DFT-PBEsol run on GaCo3Mn3Ge [P4mm], uniaxial strain ε = -1% along [001] finished: magnetic moment = 1.17 μB/atom
RPBE run on cubic Ag2O finished: minimum optical phonon frequency ω_min at the Γ point (imaginary modes negative) = 39.87 1/cm
revPBE run on MgSnSe2 [P4/mmm] finished: formation energy per atom = -0.70 eV per atom
PBE+D3(BJ) run on AlGaNSb [Cm] finished: density of electronic states g(E) within roughly 0.2 eV on either side of the Fermi level = 0.192 states/eV per atom
MACE-MPA-0 (machine-learned potential) run on NaP2BiSe6 [P21] finished: atomic volume = 27.2 Å^3/atom
DFT (r2SCAN) run on Zn2Ni2SbAs [P4mm], -1.5% [001] uniaxial strain, lateral dimensions fixed finished: density of electronic states g(E) within roughly 0.2 eV on either side of the Fermi level = 0.379 states/eV per atom
DFT-PBEsol run on Na2CdPb [F-43m] (remark: doubtful) finished: average band velocity magnitude at EF = 7.448 10⁵ m/s
MACE-MPA-0 (machine-learned potential) run on NbAgS3 [R3], R3 chemical order, 75% hetero-pairs finished: energy relative to the R3c ordering = -40.84 meV/atom
DFT-PBE run on Mn2LaGe2 [I4/mmm], (001)-plane biaxial strain: -4.5%, cell clamped out of plane finished: mean nearest-neighbour (NN) spacing = 2.525 Å, distance from lanthanum to the closest atom in its first coordination shell = 3.068 Å, maximum distance from La to its first-shell neighbors = 3.390 Å
DFT-PBE run on AgCaAs [P-62m] finished: unit-cell parameter a = 7.252 Å, cell length c = 4.303 Å, ρ_calc = 5.665 g/cc, mean nearest-neighbour (NN) spacing = 2.846 Å; vs measured: a = 7.204, c = 4.27 Å (hexagonal P-62m, powder XRD)
DFT-PBEsol run on Ni2TiCoGe4 [Pm] finished: ρ_calc = 7.603 g/cc, mean nearest-neighbour (NN) spacing = 2.380 Å, unit-cell parameter a = 5.454 Å, b-axis lattice constant = 3.585 Å, cell length c = 5.749 Å, β angle of the conventional unit cell = 90.85 deg
rigid-ion Morse (force field) run on MgZnO2 [P4/mmm], +2% uniaxial strain along [100] finished: minimum optical phonon frequency ω_min at the Γ point (imaginary modes negative) = 190.9 1/cm
PBE+D4 run on Sb4Ga4P5As3 [Cm] (remark: doubtful: it includes the strain energy of another functional's geometry) finished: formation energy per atom = 0.06 eV per atom
MACE-MPA-0 (machine-learned potential) run on Ca4RbAsO3 [P-6m2] finished: compression modulus = 32 GPa
hybrid DFT (HSE06) run on rock-salt InP finished: calculated energy band gap = 0.00 eV; vs measured: InP (F-43m): band gap 1.35 eV (300 K)
DFT-PBEsol run on hexagonal Na3P (remark: without LO-TO splitting) finished: highest-frequency Γ mode without LO–TO splitting = 234 1/cm
DFT (r2SCAN) run on Co2RuTiSi8 [P2/m], at p = 4 GPa finished: atomic volume = 13.7 Å^3/atom
DFT (r2SCAN) run on Sb2TaVO8 [P-1] finished: largest single-site spin moment (m_max) = 0.000 μ_B
DFT-PBEsol run on Ca3Zr3Sn2C2 [P-4m2] finished: atomic volume = 20.6 Å^3/atom
DFT (LDA) run on SnZrSe4 [P-3m1] (remark: doubtful: it includes the strain energy of another functional's geometry) finished: formation energy per atom = -0.84 eV per atom
PBE+D3(BJ) run on HgCdPCl [Pmm2], biaxial ε∥ = -1.2%, (010) plane finished: elastic strain energy = 1.598 meV/atom, direction-averaged in-plane stress σip (positive for tension) = -0.786 GPa
DFT-PBEsol run on AgNaO [P-43m] finished: atomic volume = 14.5 Å^3/atom; vs measured: AgNaO (I-4m2): volume 17.37 Å³/atom (diffraction)
SevenNet-l3i5 (machine-learned potential) run on Ni3Sb [Pm-3m] finished: formation energy per atom = -0.16 eV per atom; vs measured: Ni3Sb (δ, Pmmn): formation enthalpy -75.3 kJ/mol
DFT-PBE run on Ni4CoSi10 [Immm], uniaxial strain ε = +1% along [001] finished: maximum distance from Ni to its first-shell neighbors = 2.376 Å, mean lateral strain ε_lat = -0.326 %
rVV10 run on MoWSe4 [P-6m2] finished: atomic volume = 21.4 Å^3/atom
DFT (LDA) run on Ta2O5 [Cmmm] finished: calculated energy band gap = 2.09 eV; vs measured: Ta2O5 (phase not stated): band gap 4.0 eV (n-type)
MS2 run on Ba2Hf2Se3Te3 [P-6m2], at 3 GPa finished: density of electronic states g(E) within roughly 0.2 eV on either side of the Fermi level = 0.286 states/eV per atom
DFT (r2SCAN) run on Fe4As2O9 [P21/c] finished: largest single-site spin moment (m_max) = 4.090 μ_B
DFT-PBEsol run on BaAl2SnO6 [R32], at 4.5 GPa (remark: doubtful: the gap is so narrow that the bands may be inverted) finished: reciprocal of the direction-averaged inverse hole effective mass = 0.977 m0
DFT-PBE run on Li6TeO6 [R-3], +3.6% biaxial strain in the (0001) plane finished: me* = 0.71 m0
DFT-PBEsol run on Zn2CdTe3 [I-4m2] finished: minimum optical phonon frequency ω_min at the Γ point (imaginary modes negative) = 32.01 1/cm
WC run on Ru2Pt2GeSi3 [Pm], in the Pt2Ni2GeSi3 lattice finished: density of electronic states g(E) within roughly 0.2 eV on either side of the Fermi level = 0.578 states/eV per atom